Simulation summary

Formula, Symmetry, System, Functional, Remark, Result, measured
In4BAs3Sb2, #160, -, SG4, -, formation energy 0.21 eV/atom, -
Be6ZnS2Se5, #160, -, r2SCAN, -, electron band mass 0.36 m0, -
Hf2MoSb, P4/mmm, -, PET-OMat-S (machine-learned potential), without LO-TO splitting, ω_max(Γ) 186 cm^-1, -
Cs3P, #191, -, LDA, -, V/N 57.2 Å³/atom, -
Ga2Te5, I4/m, -, r2SCAN, -, calculated lowest direct bandgap 1.337 eV, "Ga2Te5 (I4/m): smallest direct gap = 1.36 eV (film, optical absorption corrected for scattering)"
RbMg4P2As, #123, +1.2% uniaxial strain parallel to [100], HSE06, -, calculated band gap 1.80 eV, -
BaRa3F8, #221, -, PBE0-1/3+SOC, -, calculated band gap 9.30 eV, -
LaNi2PC, #63, -, rSCAN, doubtful: it includes the strain energy of another functional's geometry, formation energy -0.50 eV/atom, -
MnPtCu2, #139, +3% uniaxial strain parallel to [110], r2SCAN, -, magnetic moment 1.09 μB per atom, -
Ba2CuO3, #71, -, PET-MAD-S 1.6 (machine-learned potential), without LO-TO splitting, ω_max(Γ) 457 cm^-1, -
MgCd2Te3, Cmc21, -0.75% uniaxial strain along [001], PBEsol, doubtful, static dielectric constant ε_0 9.9, -
V5Ni, #65, at 6 GPa, MEAM (force field), -, frequency of the lowest Γ-point optical mode (negative values denote imaginary frequencies) 124.2 cm^-1, -